First-principles data

## CsAg2F3 (Immm)
evGW0@r2SCAN results
calculated lowest direct band-gap energy E_dir: 4.167 eV

## C2N4Si (#224), at 3 GPa
r2SCAN+D4 results
low-frequency dielectric constant: 4

## Nb2Rh (#140)
HISS results
electronic density of states near the Fermi level (within about 0.2 eV): 0.605 states/eV per atom

## C4Mo3Zr (#139)
SevenNet-l3i5 (machine-learned potential) results
lowest ω_opt(Γ) (< 0 if imaginary): -103.6 cm^-1

## BiInO4 (#13), -1.5% biaxial strain in the (001) plane
M11 results
calculated energy band gap: 6.4 eV

## cobalt digermanide (#225), on the lattice of CoSi2
SCAN+rVV10 results
net magnetization: 0.0 Bohr magnetons per atom

## B2 CoGa, +3% biaxial strain in the (111) plane
HSE06 results
lowest ω_opt(Γ) (< 0 if imaginary): 196.9 cm^-1

## dicopper antimonide (#225)
MACE-MPA-0 (machine-learned potential) results
ΔH_f: 0.2 eV per atom
observed: Cu2Sb (P4/nmm): formation enthalpy = -2.75 kcal/mol, or -0.0398 eV/atom

## V4WZr (#216)
r2SCAN results
atomic volume: 15 Å³ per atom

## Cu2Se3SnTeZn (#8), +1.2% biaxial strain in the (001) plane
r2SCAN results
calculated energy band gap: 0.0 eV

## Pb2S3TeZn2 (#156)
HSE06 results
ΔH_f: -0.5 eV per atom

## AuGeSc (#216)
r2SCAN results
atomic volume: 20 Å³ per atom
observed: AuGeSc (P63mc): volume = 18.34 Å³/atom (diffraction)

## Hf2Sn3S10 (P-3m1), +1.8% shear strain between [11-20] and [0001]
rVV10 results
lowest ω_opt(Γ) (< 0 if imaginary): 12.79 cm^-1

## AuPS2 (#8), +2.4% uniaxial strain along [001]
HSE06+D3 results
remark: without LO-TO splitting
top zone-centre optical mode: 694 cm^-1

## Bi3AsSe3Te3 (R3m)
LDA results
atomic volume: 29 Å³ per atom

## InGa2BP4 (R3m), +1% biaxial strain in the (0001) plane
r2SCAN results
calculated lowest direct band-gap energy E_dir: 0.322 eV

## HfO8TiZr2 (#121), -1% biaxial strain in the (001) plane
PBEsol results
atomic volume: 11 Å³ per atom

## Ag2CdGeS4 (I-42m), -1% uniaxial strain along [100]
HSE06 results
calculated lowest direct band-gap energy E_dir: 1.659 eV
E_strain: 0.227 meV/atom
applied uniaxial stress (σ > 0 for tension): -0.311 GPa
observed: unstrained Ag2CdGeS4 (orthorhombic, Pna2_1, Pna21): band gap = 2.32 eV

## O6SeSnSr (#149)
MVS results
calculated lowest direct band-gap energy E_dir: 3.583 eV

## Al2CdTe4 (#111)
r2SCAN results
calculated lowest direct band-gap energy E_dir: 1.953 eV

## BrFI2 (#12)
rVV10 results
remark: doubtful
directionally averaged hole effective mass (harmonic mean): 1.162 mₑ

## AgGaSTe (#24)
PBEsol results
remark: without LO-TO splitting
top zone-centre optical mode: 313 cm^-1

## LaCo2SbAs (Fmm2)
r2SCAN results
atomic volume: 19 Å³ per atom

## Ir5Ta (#65), -0.75% biaxial strain in the (001) plane
r2SCAN+rVV10+SOC results
atomic volume: 14 Å³ per atom

## aluminium
LDA results
atomic volume: 16 Å³ per atom
observed: volume = 16.60 Å³/atom (diffraction)

## AgAl4Au4Sr2Zn (#12)
LDA results
electronic density of states near the Fermi level (within about 0.4 eV): 0.332 states/eV per atom

## InB3N4 (P-43m)
PBEsol results
bulk modulus B_0: 278 GPa

## Ba2SrS3 (Immm)
PET-OMAD-S (machine-learned potential) results
ΔH_f: -2.1 eV per atom

## NSnZr2 (#166)
HSE06 results
C13: 94.70 GPa
C33: 258.4 GPa
C44: 38.37 GPa
Hill-averaged Poisson ratio: 0.329
polycrystalline longitudinal sound velocity: 5.452 km s⁻¹
polycrystalline transverse sound velocity: 2.755 km s⁻¹

## Ti3W3Ge2Si (P-62m)
HISS results
C33: 324.5 GPa
C44: 104.9 GPa
maximum phonon frequency at Γ (simulation cell): 488.0 cm^-1
Hill-averaged Poisson ratio: 0.299
polycrystalline longitudinal sound velocity: 5.752 km s⁻¹
polycrystalline transverse sound velocity: 3.079 km s⁻¹

## GeSn (#12), at 6 GPa
r2SCAN+rVV10 results
atomic volume: 26 Å³ per atom

## Al3InP4 (#8)
PBEsol results
G_VRH: 40.51 GPa
Young's modulus E in the Hill approximation: 104.2 GPa
maximum phonon frequency at Γ (simulation cell): 432.8 cm^-1
formation energy referenced to the P63mc phases of InP and AlP: 13.94 meV/atom
Hill-averaged Poisson ratio: 0.286
hardness (Vickers, empirical estimate): 6.117 GPa